C$_4$H$_{12}$F$_4$O$_2$S$_2$Sn$_2$ (space group P$\bar{1}$) was studied in r²SCAN+D3(BJ), where its formation energy equals -0.8 eV/atom.
ordered Mg$_{0.25}$Zn$_{0.75}$Se (space group P$\bar{4}$3m) was studied in PET-OMAD-S (machine-learned potential) (remark: without LO-TO splitting), where its highest zone-center phonon equals 296 cm-1.
Ta$_4$Au (space group I4/m) was studied in SevenNet-0 (machine-learned potential) (remark: doubtful: it relaxed to a cell whose proportions differ from the given one's by over 8%; without LO-TO splitting), where its highest zone-center phonon equals 127 cm-1.
Within HSE06, Cs2SnCl2At2 (space group I4/mmm) is found to have a lattice constant a of 5.671 Å, a lattice constant c of 19.64 Å, a density of 4.603 g/cm³, a mean distance to the nearest neighbour of 3.224 Å, a shortest distance from Cs to its first shell of neighbours of 3.781 Å and a longest distance from Cs to its first shell of neighbours of 4.079 Å.
Be$_8$HfNb$_3$ (space group Fmmm) was studied in PBEsol, where its volume equals 12 Å³/atom.
Within RPA@r²SCAN, RuRhCo2Al4 (space group I4/mmm) is found to have a formation energy of -0.7 eV/atom.
InRuGa (space group Cmcm) was studied in r2SCAN, where its formation energy equals -0.1 eV/atom.
Within HSE06, ZrTaGa$_4$ (space group P6/mmm) (at the lattice parameters of ZrScGa$_4$) is found to have a calculated band gap of 0.0 eV.
Ta (space group Fm-3m) was studied in LDA, where its volume equals 18 Å³/atom. As measured, Ta (P-421m) has a volume of 18.44 Å³/atom (295 K, diffraction).
Within r2SCAN, Cr$_2$Ir (space group Cmcm) (-1.5% biaxial strain parallel to (001)) is found to have a lattice constant a of 2.629 Å, a lattice constant b of 13.55 Å, a lattice constant c of 4.160 Å, a density of 13.28 g/cm³, a mean distance to the nearest neighbour of 2.523 Å and a shortest distance from Cr to its first shell of neighbours of 2.502 Å.
Within r2SCAN, Cd3Zn3Se5Te (space group P3m1) (+1.6% biaxial strain in the (0001) plane) is found to have an electron effective mass of 0.11 m_e.
Within r2SCAN, Cr4Zn2CO (space group P-3m1) (remark: not the ground state; doubtful) is found to have a calculated band gap of 0.0 eV.
Within PBEsol, Ag$_2$Li$_2$TiS$_4$ (space group I$\bar{4}$2m) is found to have a volume of 20 Å³/atom.
Within PBEsol, ZrTiPd$_2$Si$_2$ (space group P$\bar{4}$m2) (P$\bar{4}$m2 ordered phase, 33% dissimilar pairs) is found to have a calculated band gap of 0.0 eV.
Within HSE06, Rb$_2$AuBi (space group Cmcm) is found to have a calculated smallest direct gap of 1.489 eV.
Within r²SCAN+rVV10, Ni$_3$GeS$_4$ (space group Pmm2) is found to have a density of states within about 0.2 eV of the Fermi level of 0.720 states/eV per atom.